crystal, symmetry, case, functional, remark, result, measured
Sr2Au3Zn4Al, C222, -, DFT-LDA, -, mean density of states in a window of roughly ±0.4 eV centred on E_F 0.441 states/eV per atom, -
KCdBiCl6, P312, "neutral V_Cl center, 27-atom host supercell, chemical potentials taken from the elemental phases", r2SCAN meta-GGA, -, E_form 3.04 eV, -
In6P2As3Sb, P-4m2, "Te_Sb center, sublattice concentration 1/4", HSE06 hybrid DFT, -, calculated widest gap in the density of states around E_F 0.373 eV; calculated highest occupied to lowest unoccupied eigenvalue gap 0.000 eV, -
(001) ScCuSe2 surface, C2/m, film 11.7 angstroms in thickness, HSE12s, -, E_vac − E_CBM 3.55 eV, -
(010) chromium sesquioxide surface, Immm, film 7.7 angstroms in thickness, GGA-PBEsol, not the ground state, maximum spin magnetic moment on a single atom 2.884 Bohr magnetons, -
In4AlP2Sb3, C2, -, GGA-PBEsol, -, E_f -0.14 eV atom⁻¹, -
Nb4InSiC2, P-6m2, "neutral Si_In center, cell size N_atoms = 32", GGA-PBEsol, -, mean density of states in a window of roughly ±0.4 eV centred on E_F 0.450 states/eV per atom, -
Sr2Pd4Sn3As, P-4m2, "neutral Sr_i center, 30-atom host supercell, chemical potentials taken from the elemental phases", optPBE-vdW, doubtful: it includes the strain energy of another functional's geometry, E_form 2.59 eV, -
FePtCu2, I-4m2, "(100) surface, 7.4 Å film", HSE03, -, E_vac − E_F 4.44 eV, -
HfZr2Ti5N8, R3m, -, rSCAN, -, mean density of states in a window of roughly ±0.4 eV centred on E_F 0.393 states/eV per atom, -
NbRuCoNi, Pmmm, "neutral Nb_Co center, 32-atom host supercell, chemical potentials taken from the elemental phases", GGA-PBEsol, -, E_form 0.81 eV, -
Li2O, Fm-3m, "Fe substituting for Li, 1 in 32", sX-LDA, doubtful, calculated widest gap in the density of states around E_F 4.123 eV, undoped Li2O (Fm-3m): band gap = 8.0 eV
Pt3Ni2CuAl6, P2/m, "Fe_Ni center, sublattice concentration 1/4", r2SCAN meta-GGA, doubtful, total spin magnetic moment of the cell 1.672 Bohr magnetons, -
FrAsH, C2/m, -, OFR2, -, electron band mass 0.34 m_e, -
VCo3, Pm-3m, "Hf substituting for V, 25% Hf", r2SCAN meta-GGA, -, "lattice parameter a 3.525 Å; ⟨d_NN⟩ (dopant site, 12-fold coordination) 2.560 Å; volumetric strain based on volume per atom 4.274 %", -
Ca2PtGe3, P6/mmm, "Al_Ge center, sublattice concentration 1/12", HSE06 hybrid DFT, -, mean density of states in a window of roughly ±0.4 eV centred on E_F 0.251 states/eV per atom, -
CrCo2Ge, Fm-3m, "(110) surface, 4.0 Å film", BEEF-vdW, doubtful: it includes the strain energy of another functional's geometry, surface formation energy 1.91 J/m², -
AgGa2Se4, P-42m, "Cu_Ag center, sublattice concentration 1/4", r²SCAN+SOC, -, mean density of states in a window of roughly ±0.4 eV centred on E_F 0.430 states/eV per atom, -
ScTe2, C2/m, "Ti_Sc center, sublattice concentration 1/10", HSE06 hybrid DFT, -, mean density of states in a window of roughly ±0.4 eV centred on E_F 0.207 states/eV per atom, -
LaZrTe3, C2/m, -, GGA-PBEsol, -, mean density of states in a window of roughly ±0.4 eV centred on E_F 0.509 states/eV per atom, -
TiAg2Al9, P4/mmm, "Zn_Ag center, sublattice concentration 1/8", HSE06 hybrid DFT, -, ΔE_sub -0.27 eV, -
Ca2AlSi, -, "(010)-oriented film, about 11 Å thick, orientation given in the ordered crystal's axes, with lithium in place of the outermost calcium", HSE06 hybrid DFT, -, E_vac − E_F 3.94 eV, -
B11 TiAu, -, "Sn_Ti center, sublattice concentration 1/16", HSE12, -, mean density of states in a window of roughly ±0.4 eV centred on E_F 0.338 states/eV per atom, -
Zr6RuSi2, P-62m, -, r2SCAN meta-GGA, -, elastic stiffness constant C33 138.2 GPa; elastic stiffness constant C44 67.83 GPa; Voigt-Reuss-Hill Poisson ratio ν_VRH 0.341; polycrystalline longitudinal elastic wave velocity v_l 5.333 km s⁻¹; transverse acoustic velocity v_T in polycrystalline form 2.621 km s⁻¹; Θ_D (elastic) 324.4 K, -